With PBE, we obtain for W2B (I4/mcm, no. 140) a calculated VBM–CBM gap of 0.00 eV. In experiments on it, the band gap is 0 eV (a metal, no gap). Calculations on Rb3GdF6 (I4/m, no. 87) (temperature: 1200) with PET-OMat yield a mean CLTE, 300 K to 1200 K (MD, universal potential) of 52.2 ppm/°C. Calculations on La2CoAlO6 (Fm-3m, no. 225) with r²SCAN+U yield a calculated density of 7.03 g/cm3 and a formation energy ΔEcp relative to the most competing phases of 4 meV atom⁻¹. Calculations on LaF3 (P63/m) with r2SCAN yield a magnetic moment per atom of 0.00 Bohr magnetons per atom. Calculations on RbInSe2 (I4/mcm, no. 140) with r²SCAN+rVV10 yield a calculated density of 4.99 g/cm3, a formation energy ΔEcp relative to the most competing phases of -59 meV atom⁻¹ and an E_coh per atom of 3.34 eV/atom. With r²SCAN+rVV10, we obtain for Sr2MnOsO6 (I4/m, no. 87) a cell volume per atom of 12.0 Å3/atom. With r2SCAN, we obtain for Fe2Pd4GaSb (R-3m, no. 166) a calculated density of 9.98 g/cm3, a formation energy ΔEcp relative to the most competing phases of 153 meV atom⁻¹, an E_coh per atom of 4.16 eV/atom and an electronic density of states at the Fermi level N(EF) of 0.43 per eV per atom. Calculations on BaSc2ZrTe6 (P312, no. 149) with r²SCAN+rVV10 yield a magnetic moment per atom of 0.00 Bohr magnetons per atom.